With r2SCAN, we obtain for a (10-17) slab of Mn2Fe5Al [#166] a work function of 3.74 eV.

With r2SCAN+rVV10, we obtain for alpha-AgSbS2 [C2/c] a bulk modulus of 32 GPa.

With Boltzmann equation in PET-MAD, on a structure that the potential relaxed and DFT didn't, we obtain for CaTe [Fm-3m] (temperature: 300) a mean lattice thermal conductivity at 300 K by the Boltzmann equation in a learned potential of 8.47 W/(m K), a lattice thermal conductivity in its best direction at 300 K by the Boltzmann equation in a learned potential of 8.47 W/(m K), a lattice thermal conductivity in its worst direction at 300 K by the Boltzmann equation in a learned potential of 8.47 W/(m K), a ratio of the best direction's lattice thermal conductivity to the worst's at 300 K by the Boltzmann equation in a learned potential of 1.00, a mean lattice thermal conductivity with one isotope of each element at 300 K by the Boltzmann equation in a learned potential of 8.77 W/(m K) and a mean width of the phonons, as a share of their frequency, at 300 K by the Boltzmann equation in a learned potential of 1.67 %.

Calculations on Li2WS4 [#121] with vdW-DF-cx yield a density of 3.20 g/cm³ and an energy above competing phases of 151 meV/atom.

With r2SCAN, we obtain for a (100) slab of Ba3ZnAl4 [#59] a work function of 2.82 eV.

With r2SCAN, for the best-conducting or the mean polarisation, we obtain for Bi3GeSe6 [#146] (remark: above a zero of ε1 at 0.34 eV that is too damped to count) an energy of the lowest plasmon for the best-conducting or the mean polarisation of 17.31 eV.

With r2SCAN, we obtain for a (001) slab of BaPd2Sn [#59] a work function of 1.84 eV.

Calculations on LaHfRh [#129] with r2SCAN+rVV10 yield a density of 9.71 g/cm³, an energy above competing phases of 6 meV/atom, a cohesive energy of 6.20 eV/atom and a states at Fermi level of 0.97 per eV per atom.

Calculations on SmBi3S6 [P21/m] with r2SCAN+rVV10 yield a bulk modulus of 48 GPa.

Calculations on V2PtC [#194] with r2SCAN yield a bulk modulus of 259 GPa.

With PBE0, we obtain for Cd2TeO5 [C2/c] a volume of 12.9 Å³ per atom.

With an optimally tuned hybrid (PBE-based), we obtain for BaGaF5 [#19] a tuned share of exact exchange at short range of 42.5 % and a spread of the Wannier function that it's tuned on of 0.62 Å².

Calculations on a (321) slab of CsCl-type SrCd with r2SCAN yield a surface energy of 0.61 J/m².

Calculations on LaCrSbO6 [#9] with HSE06 (remark: without scattering by spins) yield a lattice thermal conductivity along a at 300 K by the Boltzmann equation in HSE06 of 4.62 W/(m K), a lattice thermal conductivity along b at 300 K by the Boltzmann equation in HSE06 of 4.38 W/(m K), a lattice thermal conductivity along c at 300 K by the Boltzmann equation in HSE06 of 3.76 W/(m K), a mean lattice thermal conductivity with one isotope of each element at 300 K by the Boltzmann equation in HSE06 of 4.26 W/(m K) and a lattice thermal conductivity in its best direction at 300 K by the Boltzmann equation in HSE06 of 4.62 W/(m K).

With rev-vdW-DF2, we obtain for Th2OsBr2 [#166] a formation energy of -1.13 eV per atom.

With PBEsol, we obtain for a (11-22) slab of AlB2-type TaB2 [#191] a surface energy of 2.08 J/m².

With r2SCAN, we obtain for Sr3Zn2Ga3 [#63] a net magnetic moment of 0.00 μB per atom.

With r2SCAN, we obtain for NdCoSi2 [Cmcm] a resistivity at 300 K of a square wire 8 nm wide in r2SCAN, with any correction for spin-orbit coupling of 29.1 μΩ cm, a Drude lifetime of the electrons at 300 K in r2SCAN, with any correction for spin-orbit coupling of 7.3 fs, a phonon-limited resistivity at 77 K by Ziman's formula in r2SCAN, with any correction for spin-orbit coupling of 5.54 μΩ cm, a plasma energy in r2SCAN, with any correction for spin-orbit coupling of 4.40 eV, a rise of the phonon-limited resistivity with temperature at 300 K in r2SCAN, with any correction for spin-orbit coupling of 0.367 % per K and a ratio of the highest to the lowest resistivity by direction in r2SCAN, with any correction for spin-orbit coupling of 4.75.

With ensemble Monte Carlo (on r2SCAN's valleys corrected by HSE06), we obtain for GaAl2N3 [#8] a mean velocity of electrons over their first 50 nm at 300 kV/cm of 2.60 10⁷ cm/s and a drift velocity of electrons at 300 kV/cm of 2.70 10⁷ cm/s.

With r2SCAN, we obtain for Ba3Ge2B6O16 [#2] (remark: with a line 93% as strong at 191 cm⁻¹) a strongest Raman line between 120 and 400 cm⁻¹ of 184 cm⁻¹.

Measurements on FeCl2 (R-3m) find a density of 3.162 g/cm³ (298 K) and a cohesive energy of 3.47 eV per atom (heats of formation). With r2SCAN+rVV10, we obtain for 1T-FeCl2 a density of 3.33 g/cm³, an energy above competing phases of -97 meV/atom and a cohesive energy of 3.67 eV/atom.

Calculations on FeCo7 [#229] with r2SCAN yield a shear modulus of 108 GPa and a Young's modulus of 275 GPa.

Calculations on the (100) surface of In3Al5O12 [Ia-3d] with r2SCAN yield a surface energy of 1.73 J/m².

Calculations on a (10-2) slab of La2IrO6 [#14] with r2SCAN yield a surface energy of 0.65 J/m².

Calculations on Cd2TeSe [P-4m2] with G0W0 from r2SCAN yield an electrons' onset of fast impact ionisation by G0W0 of 6.99 eV, a theoretical band gap by G0W0, as the ionisation rates use it of 1.59 eV, a holes' onset of fast impact ionisation by G0W0 of 7.6 eV and a lifetime of electrons 15 eV above the conduction bottom by G0W0 of 0.61 fs.

Calculations on Zn2GeSe4 [#121] with HSE06 yield a net magnetic moment of 0.00 μB per atom.

Experiment gives Bi2GeO5 (orthorhombic, Cmc21) an optical gap of 3.35 eV (powder, nanostructure, from absorption edge near 370 nm, nanosheet microflowers, UV-vis diffuse reflectance). With G0W0 with spin-orbit coupling, we obtain for Bi2GeO5 [Cmc21] a theoretical band gap of 3.85 eV.

With r2SCAN, we obtain for LiGaGe [#186] a net magnetic moment of 0.00 μB per atom.

With r2SCAN, we obtain for SrCa2Si6 [#12] a phonon-limited resistivity at 300 K along the best direction of 22.03 μΩ cm.

In the lab, FePO4 (phase not stated) shows a refractive index of 1.75 (at 589 nm, middle principal value). Calculations on FePO4 [Cmcm] with HSE06, on the structure from r2SCAN+U, of the electrons alone, at long wavelengths yield a birefringence of 0.156 and a refractive index of 1.931.

In experiments on CuScS2 (P3m1), the volume is 18.40 Å³/atom (diffraction). With r2SCANh, we obtain for CuScS2 [#156] a volume of 18.2 Å³ per atom.

Calculations on the (01-12) surface of GdY2Ni9 [R-3m] with r2SCAN yield a work function of 3.69 eV.